Computed values

CaTcF₆ in P312 by GGA-PBEsol → volume 14.7 Å³/atom
zinc diphosphide in R3m by LDA → volume 15.0 Å³/atom; vs measured: ZnP2 (P41212): volume = 19.99 Å³/atom (diffraction)
Eu₂PtCuAl₄ in Amm2 by GGA-PBEsol → volume 19.6 Å³/atom
HgMg₂S₂Te in P3m1, +0.5% uniaxial strain parallel to [0001] by GGA-PBEsol → volume 26.6 Å³/atom